Computed values

When MgAl2O4 (Fd-3m) is measured, the refractive index is 1.72 (mean index). With HSE06+BSE, we obtain for MgAl<sub>2</sub>O<sub>4</sub> spinel (Fd-3m) a refractive index at 589 nm with excitons of 1.777. With PET-OMat-S (machine-learned potential), we obtain for SrBiAs (Cmcm) a volume of 30.6 Å³/atom. Calculations on Ca<sub>2</sub>Mg<sub>4</sub>SSe<sub>5</sub> (P-1) with PBEsol (remark: doubtful) yield a mean electron mass of 0.18 m_e. With DSH, we obtain for B<sub>2</sub>PAs (P-4m2) (4 GPa) a calculated band gap of 1.82 eV. With r2SCAN+SOC, we obtain for Nb5W3 (P4/mmm) a volume of 17.1 Å³/atom. With PBEsol+D3(BJ), we obtain for BiSF (P3m1) (remark: doubtful: it relaxed to a cell whose proportions differ from the given one's by over 8%) a lowest optical phonon at the zone centre (negative if imaginary) of 130.6 cm⁻¹. With PBEsol, we obtain for Li6SbAs (P-6m2) (1 + 1 superlattice) a calculated band gap of 0.34 eV. Calculations on Na<sub>2</sub>HfWO<sub>6</sub> (R-3) with HSE06 yield a calculated band gap of 3.89 eV. Calculations on SrPtZn<sub>2</sub> (R3m) with PBEsol yield a phonon-limited resistivity at 300 K of 20.5 μΩ cm. In experiments on unstrained MoTe2 (2H, P63/mmc), the band gap is 1.0 eV (indirect, bulk). With mBEEF, we obtain for 2H-MoTe<sub>2</sub> ([0001] axis strained uniaxially by -1%) a calculated band gap of 0.92 eV. Calculations on Ca2AlO4 (I4/mmm) with HSE06 (remark: doubtful: it includes the strain energy of another functional's geometry) yield an energy of formation of -2.65 eV/atom. With r²SCAN, we obtain for Cs<sub>2</sub>BaCaZnSe<sub>4</sub> (Cm) a mean electronic relative permittivity of 4.113 and a long-wavelength refractive index (mean over directions) of 2.028. Calculations on TiSi (Cmcm) with r2SCAN+SOC yield a density of states within about 0.2 eV of the Fermi level of 0.353 states/eV per atom and a mean Fermi velocity of 3.397 10⁵ m/s. With PBEsol, we obtain for Sr<sub>2</sub>CuAgP<sub>2</sub> (P-6m2) a lowest optical phonon at the zone centre (negative if imaginary) of 86.79 cm⁻¹. Calculations on La<sub>2</sub>ZrScGe<sub>2</sub> (Immm) (4 GPa) with HSE06 (remark: without LO-TO splitting) yield a top optical phonon of 258 cm-1. Calculations on Cu<sub>3</sub>BiS<sub>4</sub> (I-42m) with PBEsol yield a volume of 19.7 Å³/atom. With HSE06, we obtain for FeCo<sub>2</sub>AlC (P4/mmm) (remark: doubtful: the run may have ended in a false, metastable or unconverged electronic or spin state) a density of states within about 0.2 eV of the Fermi level of 0.200 states/eV per atom, a spin polarisation near the Fermi level of 0.24 % and a largest spin moment on one atom of 2.524 μB. With SevenNet-l3i5 (machine-learned potential), we obtain for Cs₂SrZnBi₂ (P-4m2) a volume of 43.8 Å³/atom. With r²SCAN, we obtain for MgMnSi (P4/nmm) a net moment of 0.79 μB/atom. Calculations on AlBN<sub>2</sub> (P-4m2) (+2% biaxial strain parallel to (001)) with LDA yield a volume of 8.1 Å³/atom. Calculations on Sn<sub>2</sub>Te (P6<sub>3</sub>/mmc) with r²SCAN yield a volume of 30.5 Å³/atom. With r²SCAN, we obtain for InNbO<sub>3</sub> (P4mm) (remark: doubtful: it relaxed to a cell whose proportions differ from the given one's by over 8%) an energy of formation of -2.25 eV/atom. In experiments on TiAu (Pm-3m), the volume is 17.23 Å³/atom (diffraction). Calculations on TiAu (P4/mmm) with PBEsol+SOC yield a volume of 16.1 Å³/atom. With r²SCAN, we obtain for Si (P-62m) a density of states within about 0.2 eV of the Fermi level of 0.422 states/eV per atom.